Calculated properties

HSE06 hybrid DFT run on triclinic CaGe2O5, strontium atom occupying a calcium lattice site (Sr_Ca), 1-in-4 replacement (remark: doubtful: the cell isn't fully relaxed) finished: calculated widest band gap in the vicinity of the Fermi level = 4.531 eV, calculated energy gap between occupied and unoccupied states = 4.531 eV
SCAN+rVV10 run on HfTi2SiO8 (No. 35), bismuth atom occupying a titanium lattice site (Bi_Ti) (site 2 of 2), 1-in-4 replacement (remark: doubtful) finished: calculated widest band gap in the vicinity of the Fermi level = 0.556 eV
M08-HX run on ordered Cd0.8Hg0.2S0.8Se0.2 (No. 8) finished: calculated widest band gap in the vicinity of the Fermi level = 3.654 eV, calculated energy gap between occupied and unoccupied states = 3.654 eV
HSE06 hybrid DFT run on tetragonal lead(II) titanate (No. 99), copper atom occupying a titanium lattice site (Cu_Ti), 1-in-8 replacement (remark: doubtful: the moment doesn't fit the electron count, so bands are partly filled on this k-mesh) finished: calculated widest band gap in the vicinity of the Fermi level = 1.428 eV, calculated energy gap between occupied and unoccupied states = 0.000 eV, net μ_spin per cell = 2.5 Bohr magnetons, max. atomic spin moment m_s = 1.045 Bohr magnetons
HISS run on ordered Sn0.125Ge0.125Si0.75 (No. 25) finished: calculated widest band gap in the vicinity of the Fermi level = 1.040 eV, calculated energy gap between occupied and unoccupied states = 1.040 eV
r2SCAN meta-GGA run on ordered Rb0.5K0.5Cl (No. 225), radium atom occupying a rubidium lattice site (Ra_Rb), 1-in-8 replacement finished: calculated widest band gap in the vicinity of the Fermi level = 5.494 eV, calculated energy gap between occupied and unoccupied states = 0.000 eV
BEEF-vdW run on ordered Mg0.5Cd0.5S0.5Se0.5 (No. 8), beryllium atom occupying a magnesium lattice site (Be_Mg) (next to 1 S and 3 Se), 1-in-8 replacement finished: calculated widest band gap in the vicinity of the Fermi level = 1.774 eV, calculated energy gap between occupied and unoccupied states = 1.774 eV
HSE06 hybrid DFT run on F6 Mg1 Rb2 Zn1 (P4/mmm, #123), Zn-site B, site fraction 1/4 finished: calculated widest band gap in the vicinity of the Fermi level = 6.674 eV, calculated energy gap between occupied and unoccupied states = 0.000 eV
HSE06 hybrid DFT run on Cs2SbOF5 (No. 107) finished: calculated widest band gap in the vicinity of the Fermi level = 5.020 eV, calculated energy gap between occupied and unoccupied states = 5.020 eV
r2SCAN meta-GGA run on La2ScInO6 (lanthanum scandium indium oxide) (No. 14) finished: calculated widest band gap in the vicinity of the Fermi level = 4.326 eV, calculated energy gap between occupied and unoccupied states = 4.326 eV
r2SCAN meta-GGA run on spinel magnesium orthogermanate, carbon atom occupying an oxygen lattice site (C_O), 1-in-32 replacement finished: calculated widest band gap in the vicinity of the Fermi level = 2.809 eV, calculated energy gap between occupied and unoccupied states = 2.809 eV; vs experiment: Mg2GeO4 (spinel, Fd-3m): optical gap = 5.1 eV (film, spectroscopic ellipsometry)
HSE06 hybrid DFT run on orthorhombic LaInO3 (Pnma), Re substituting for In, 12.5% Re finished: calculated widest band gap in the vicinity of the Fermi level = 2.255 eV, calculated energy gap between occupied and unoccupied states = 1.171 eV, net μ_spin per cell = 2 Bohr magnetons, max. atomic spin moment m_s = 1.223 Bohr magnetons
HSE06 hybrid DFT run on copper tetraiodomercurate (No. 111), indium atom occupying a mercury lattice site (In_Hg), 1-in-4 replacement (remark: doubtful: the moment doesn't fit the electron count, so bands are partly filled on this k-mesh) finished: calculated widest band gap in the vicinity of the Fermi level = 0.992 eV, calculated energy gap between occupied and unoccupied states = 0.000 eV, net μ_spin per cell = 0.500 Bohr magnetons, max. atomic spin moment m_s = 0.157 Bohr magnetons; vs experiment: Cu2HgI4 (I-42m): band gap = 1.96 eV (film, optical measurement)
PBE0-1/3 run on beta-dialuminium titanium pentaoxide (No. 63), tin atom occupying a titanium lattice site (Sn_Ti), 1-in-6 replacement finished: calculated widest band gap in the vicinity of the Fermi level = 6.630 eV, calculated energy gap between occupied and unoccupied states = 6.630 eV
HISS run on ordered Mg0.5Hg0.25Zn0.25S (No. 160) finished: calculated widest band gap in the vicinity of the Fermi level = 2.583 eV, calculated energy gap between occupied and unoccupied states = 2.583 eV, G_VRH = 23.15 GPa, Young's modulus (Voigt–Reuss–Hill average) = 62.22 GPa, C11 = 102.1 GPa, C12 = 48.57 GPa
DFT-LDA run on MgGa2GeN4 (I-42m) finished: calculated widest band gap in the vicinity of the Fermi level = 2.187 eV, calculated energy gap between occupied and unoccupied states = 2.187 eV
mBEEF run on CoCl3, neutral Co vacancy in a sheet, 32-atom cell finished: calculated widest band gap in the vicinity of the Fermi level = 0.700 eV, calculated energy gap between occupied and unoccupied states = 0.070 eV
r2SCAN meta-GGA run on Zn7S6Se (R3m) finished: calculated widest band gap in the vicinity of the Fermi level = 2.186 eV, calculated energy gap between occupied and unoccupied states = 2.186 eV
SCAN+rVV10 run on zinc-blende beryllium monosulfide finished: calculated widest band gap in the vicinity of the Fermi level = 3.558 eV, calculated energy gap between occupied and unoccupied states = 3.558 eV; vs experiment: band gap = 5.5 eV
r2SCAN+D4 run on Ga5AlN6 (gallium aluminum nitride) (No. 25), neutral gallium monovacancy (V_Ga) (site 2 of 3), 48-atom supercell finished: calculated widest band gap in the vicinity of the Fermi level = 1.379 eV, calculated energy gap between occupied and unoccupied states = 0.567 eV
SCAN0 run on ZnMn2SnO6 (zinc manganese tin oxide) (No. 146), neutral manganese monovacancy (V_Mn) (site 1 of 2), 40-atom supercell (remark: doubtful) finished: calculated widest band gap in the vicinity of the Fermi level = 0.968 eV
HSE06 hybrid DFT run on silicon(IV) oxide (No. 72), zinc atom occupying a silicon lattice site (Zn_Si) (site 2 of 2), 1-in-12 replacement finished: calculated widest band gap in the vicinity of the Fermi level = 5.028 eV, calculated energy gap between occupied and unoccupied states = 1.588 eV, net μ_spin per cell = 2 Bohr magnetons, max. atomic spin moment m_s = 0.667 Bohr magnetons; vs experiment: undoped SiO2 (amorphous, fused silica): band gap = 8.9 eV
HSE06 hybrid DFT run on Ac2MnNiO6 (actinium manganese nickel oxide) (No. 12) finished: calculated widest band gap in the vicinity of the Fermi level = 2.289 eV, calculated energy gap between occupied and unoccupied states = 2.289 eV, max. atomic spin moment m_s = 3.093 Bohr magnetons
DD-r2SCANH run on Sr2OTe (P4/nmm), neutral Sr vacancy (10-fold site), 32-atom cell finished: calculated widest band gap in the vicinity of the Fermi level = 2.383 eV, calculated energy gap between occupied and unoccupied states = 2.383 eV
HSE06 hybrid DFT run on KTlI2 (R-3m) finished: calculated widest band gap in the vicinity of the Fermi level = 3.817 eV, calculated energy gap between occupied and unoccupied states = 3.817 eV
DFT (PBEsol) run on ordered Ga0.25Al0.75P0.75As0.25 (No. 38), neutral phosphorus on the gallium site (P_Ga), 32-atom supercell finished: calculated widest band gap in the vicinity of the Fermi level = 0.599 eV, calculated energy gap between occupied and unoccupied states = 0.000 eV
HSE06 hybrid DFT run on Ca2LaAgF8 (I4/mmm), Y substituting for Ca, 1 in 4 finished: calculated widest band gap in the vicinity of the Fermi level = 4.878 eV, calculated energy gap between occupied and unoccupied states = 0.000 eV
evGW0@r2SCAN run on CaYO2Cl (No. 12), iodine atom occupying a chlorine lattice site (I_Cl), 1-in-6 replacement finished: calculated widest band gap in the vicinity of the Fermi level = 5.994 eV, calculated energy gap between occupied and unoccupied states = 5.994 eV
Hartree-Fock run on stannite-type copper cadmium tin selenide, tellurium atom occupying a selenium lattice site (Te_Se), 1-in-16 replacement (remark: doubtful: the step to a band edge, which was taken from another method's bands, may not hold here) finished: calculated widest band gap in the vicinity of the Fermi level = 6.875 eV, calculated energy gap between occupied and unoccupied states = 6.875 eV; vs experiment: undoped Cu2CdSnSe4 (stannite, I-42m): band gap = 0.94 eV (direct)
HSE06 hybrid DFT run on Ge6SSeTe4 (No. 156), chlorine atom occupying a sulfur lattice site (Cl_S), 1-in-4 replacement finished: calculated widest band gap in the vicinity of the Fermi level = 0.567 eV, calculated energy gap between occupied and unoccupied states = 0.000 eV
HSE06 hybrid DFT run on InAlSb2 (P-4m2) finished: calculated widest band gap in the vicinity of the Fermi level = 1.245 eV, calculated energy gap between occupied and unoccupied states = 1.245 eV
HSE06 hybrid DFT run on Ba2BiTaO6 (barium bismuth tantalum oxide) (No. 148), lanthanum atom occupying a tantalum lattice site (La_Ta), 1-in-4 replacement finished: calculated widest band gap in the vicinity of the Fermi level = 2.054 eV, calculated energy gap between occupied and unoccupied states = 0.000 eV, max. atomic spin moment m_s = 0.193 Bohr magnetons; vs experiment: Ba2BiTaO6 (R-3): band gap = 3.2 eV (film, 40 nm, optical absorption)